Computed values

Formula; Symmetry; Case; experiment; Method; Result
NaBa3CaB3N6; R-3m; (10-11) surface plane; -; r2SCAN; surface energy 0.90 J m⁻²
Zr2Fe3Pd; R-3m; (01-15) surface plane; -; r2SCAN; E_vac − EF 3.94 eV
As2Te; P-3m1; -; -; r2SCAN+rVV10; "G-modulus 27 GPa; Young's modulus 67 GPa"
Ba2AuBi; Fm-3m; -; -; QSGW; theoretical band gap 1.05 eV
Pb2AlPaO6; R3; substitutional N impurity at the O site; -; the study of a defect (r2SCAN, against HSE06's band edges); "E_peak of the acceptor emission 1.88 eV; classical capture barrier 1.17 eV"
alpha-strontium hafnium selenide; -; -; -; r2SCAN; ΔHf -1.85 eV atom⁻¹
PtCu2Ag5; P4/mmm; -; -; r2SCAN; "G-modulus 43 GPa; Young's modulus 117 GPa"
K2Na2BaSrO4; P-3m1; -; -; r2SCAN; "density 3.69 g cm⁻³; ΔE vs. competing phases 89 meV per atom; E_coh 3.72 eV atom⁻¹"
Ba5Ge3; P4/ncc; -; -; r2SCAN; total magnetic moment per atom 0.00 μ_B/atom
NbPt2; Immm; -; volume = 15.60 Å³/atom (diffraction); r2SCAN+rVV10; average volume per atom 15.7 Å^3/atom
Sr2Ca3V3O13; P1; -; -; r2SCAN+rVV10; average volume per atom 13.9 Å^3/atom
Gd2HfO5; Cmcm; -; -; r2SCAN; bulk modulus B 148 GPa